* monoclinic Ag₂CuIn₃Sn₂ in No. 6: PBEsol volume 22 Å³ per atom
* rhombohedral Mg₃Zn₄O₇ in No. 160: PBE volume 12 Å³ per atom
* rhombohedral GaAl₃O₆ in No. 146, +2% [112̄0] uniaxial strain: PBEsol volume 9 Å³ per atom
* rhombohedral Zn₂SnSiO₆ in No. 146: rigid-ion Morse (force field) volume 10 Å³ per atom
* tetragonal Sr₂TiSnO₆ in No. 87: PBE volume 13 Å³ per atom
* orthorhombic LaTaO₄: PBEsol volume 14 Å³ per atom [experiment: volume 13.61 Å³/atom (diffraction)]
* VN in P63/mmc: GFN1-xTB (tight binding) volume 8 Å³ per atom [experiment: VN (Fm-3m): volume 8.82 Å³/atom (293 K, diffraction)]
* hexagonal VB₂, (0001)-plane biaxial strain: -2%: MACE-MPA-0 (machine-learned potential) volume 8 Å³ per atom [experiment: unstrained VB2 (P6/mmm): volume 7.93 Å³/atom (295 K, diffraction)]